First-principles data

Fe4CoPdNi2 in Amm2 (+4.5% biaxial strain in the (001) plane) was studied in EAM (force field) (remark: doubtful: this method may have relaxed the cell to another structure than the given one), where its total energy per atom referenced to zero strain equals 11.12 meV per atom and its direction-averaged in-plane stress σip (positive for tension) equals 5.157 GPa. Within PBE+D3(BJ), HfSe2 in P63mc (on the lattice of HfS2) is found to have an average distance from each atom to its closest neighbor of 2.627 Å and an average distance from the Se site to its 3 nearest neighbors of 2.629 Å. ScGaAl2S6 in R3 was studied in PET-MAD-S 1.6 (machine-learned potential), where its formation energy from the elements equals -1.3 eV atom⁻¹. Within HSE06@PBE, Zr5SiN8 in R-3m is found to have a calculated direct gap Eg,dir of 2.206 eV. Within DFT (LDA), tetragonal rutile VO2 (+1% uniaxial strain along [001]) is found to have a volume per atom of 9 Å³ per atom. In the lab, unstrained VO2 (P42/mnm) shows a volume of 9.77 Å³/atom (diffraction). PbGe2Te2Se in P1 was studied in DFT-PBEsol, where its electron band mass equals 0.27 m0. W2Mo2S7Se in Pm was studied in PBE+D3(BJ), where its unit-cell parameter a equals 5.490 Å, its lattice parameter b equals 3.170 Å, its unit-cell edge length c equals 12.27 Å, its volumetric mass density equals 6.789 g cm⁻³, its average distance from each atom to its closest neighbor equals 2.412 Å and its conventional unit cell angle β equals 98.54 degrees. Cs2CuF4 in I4/mmm was studied in DFT-PBE, where its calculated band-gap energy equals 0.0 eV. PbAl2HfO6 in P4/mmm (at 4 GPa) was studied in DFT (r2SCAN), where its electron band mass equals 0.56 m0. Within DFT-PBE, a 2D sheet of Cd2FeO6 (remark: doubtful: the run may have ended in a false, metastable or unconverged electronic or spin state) is found to have a D(E) averaged from about 0.2 eV below to about 0.2 eV above EF of 1.113 states/eV per atom, a spin polarization near the Fermi level of 4.87 % and a maximum spin magnetic moment on a single atom of 2.260 μ_B. Within SevenNet-l3i5 (machine-learned potential), fcc In is found to have a volume per atom of 28 Å³ per atom. When In (I4/mmm) is measured, the volume is 26.14 Å³/atom (diffraction). Within DFT-PBE, SnSi4C5 in R3m is found to have a calculated direct gap Eg,dir of 2.621 eV. Within DFT-PBE, half-Heusler NiMnSb in F-43m (at 5 GPa) is found to have a net spin moment of 1.3 μB/atom. Experiment gives NiMnSb (half-Heusler, F-43m) at ambient pressure a saturation moment per atom of 1.3 μB (approximate value). Within HSE06@PBE, a sheet of SnO (-0.8% biaxial strain in its plane) is found to have an ionisation energy of 6.0 eV. Ga2AlAs3 in Cm was studied in DFT-PBEsol, where its average distance from the As site to its 4 nearest neighbors equals 2.456 Å. RbNiI3 in P63/mmc was studied in DFT-PBE, where its net spin moment equals 0.4 μB/atom. Sc2CO in R-3m (+1.6% biaxial strain in the (0001) plane) was studied in LDA (VWN), where its calculated band-gap energy equals 0.0 eV. Cu3Au-type Ni3Mn was studied in DFT-PBE, where its net spin moment equals 1.2 μB/atom. As measured, it has a saturation moment per atom of 1.02 μB (Cu3Au type (L1_2)). InB3N3P in Pmm2 was studied in DFT (LDA), where its volume per atom equals 12 Å³ per atom. Ge2SiN4 in Cc was studied in DFT-PBEsol, where its electron band mass equals 0.29 m0. BaAlGeH in P3m1 (-2.25% uniaxial strain along [0001], other dimensions held) was studied in DFT (LDA), where its total energy per atom referenced to zero strain equals 2.162 meV per atom and its σ (uniaxial, tension positive) equals -1.536 GPa. Ca3AsSb in Pmm2 (+2% biaxial strain in the (001) plane) was studied in DFT-PBE, where its volume per atom equals 38 Å³ per atom. Within DFT (r2SCAN), In3GaP4 in R3m is found to have a calculated direct gap Eg,dir of 0.893 eV. Experimentally, In0.75Ga0.25P (P63mc) has a band gap of 1.6 eV (nanostructure, 10 K, photoluminescence assigned to band-to-band emission). Ba2MnFeO6 in P4/mmm (+3% biaxial strain in the (001) plane) was studied in PET-OMat-S (machine-learned potential), where its total energy per atom referenced to zero strain equals 13.25 meV per atom and its direction-averaged in-plane stress σip (positive for tension) equals 5.120 GPa.